{"formula": "Al4NbTi3", "sg": "Pm, monoclinic", "xc": "PET-OMAD-S (machine-learned potential)", "formation energy per atom [eV atom⁻¹]": -0.3}
{"formula": "Mo2N3Ti2", "sg": "C2/m, monoclinic", "xc": "DFT (PBEsol)", "remark": "without LO-TO splitting", "maximum zone-center phonon frequency (no LO-TO splitting) [cm⁻¹]": 675}
{"formula": "chalcopyrite beryllium silicon nitride", "xc": "mBEEF", "V/N [Å3/atom]": 8, "measured": "BeSiN2 (Pna21): volume = 8.36 Å³/atom (diffraction)"}
{"formula": "ordered In0.6Al0.4P0.4Sb0.6", "sg": "R3m, rhombohedral", "xc": "SevenNet-0+D3(BJ) (machine-learned potential)", "formation energy per atom [eV atom⁻¹]": -0.1}
{"formula": "AlCaOP", "sg": "P6_3mc, hexagonal", "xc": "r2SCAN meta-GGA", "ρ [g/cm3]": 2.699, "⟨d_NN⟩ [Å]": 2.052, "lattice parameter a [Å]": 3.806, "unit-cell parameter c [Å]": 11.19, "average distance from the P site to its 3 nearest neighbors [Å]": 2.364}
{"formula": "GeS2", "sg": "Pna21", "case": "on the lattice of SiS2", "xc": "HSE06+BSE", "refractive index n at 589 nm with electron-hole interaction": 2.701, "measured": "unstrained GeS2 (amorphous): refractive index = 2.1635 (at 532 nm)"}
{"formula": "ordered Al0.75Ga0.25P0.5As0.5", "sg": "Amm2, orthorhombic", "case": "ε_[100] = -0.8%, uniaxial", "xc": "r2SCAN meta-GGA", "V/N [Å3/atom]": 22}
{"formula": "tungsten trioxide (WO3)", "sg": "P-42_1m, tetragonal", "xc": "PET-OMat-S (machine-learned potential)", "remark": "doubtful; without LO-TO splitting", "maximum zone-center phonon frequency (no LO-TO splitting) [cm⁻¹]": 984}
{"formula": "ordered Sn0.75Ge0.25O2", "sg": "P-4m2, tetragonal", "xc": "r2SCAN meta-GGA", "lowest zone-center optical phonon frequency (negative if imaginary) [cm⁻¹]": 53.90, "mean high-frequency relative permittivity": 3.801, "orientationally averaged refractive index in the long-wavelength limit": 1.950, "birefringence Δn (n_e − n_o)": 0.021}
{"formula": "In3GaAs3Bi", "sg": "R3m", "xc": "PET-OMat-S (machine-learned potential)", "V/N [Å3/atom]": 31}
{"formula": "BeCd2Te4Zn", "sg": "I-4, tetragonal", "xc": "PET-MAD-S 1.6 (machine-learned potential)", "Voigt–Reuss–Hill shear modulus [GPa]": 20.37, "Hill-averaged Young's modulus [GPa]": 53.12, "elastic stiffness coefficient c11 [GPa]": 64.52, "elastic stiffness coefficient c12 [GPa]": 36.45, "elastic stiffness coefficient c13 [GPa]": 36.41, "elastic stiffness coefficient c33 [GPa]": 58.90}
{"formula": "RbKLiTiOF5", "sg": "Imm2", "xc": "SevenNet-l3i5 (machine-learned potential)", "V/N [Å3/atom]": 14}
{"formula": "ordered Cd0.5Hg0.5Se0.5Te0.5", "sg": "R3m, rhombohedral", "case": "biaxial ε_∥ = +3%, (0001) plane", "xc": "GAM", "V/N [Å3/atom]": 37}
{"formula": "AuClCsI", "sg": "Cm, monoclinic", "xc": "DFT (PBEsol)", "formation energy per atom [eV atom⁻¹]": -1.0}
{"formula": "LaNb2Ru3", "sg": "P4/mmm, tetragonal", "case": "biaxial ε_∥ = +2.4%, (100) plane", "xc": "HSE06 hybrid DFT", "lowest zone-center optical phonon frequency (negative if imaginary) [cm⁻¹]": 58.69}
{"formula": "Sn5Ge4Si", "sg": "I-4", "xc": "HSE06 hybrid DFT", "highest zone-center phonon frequency of the computed cell [cm⁻¹]": 336.4, "E_mix (ref. Ge9Si and Sn9Si, both I-4) [meV per atom]": 33.35}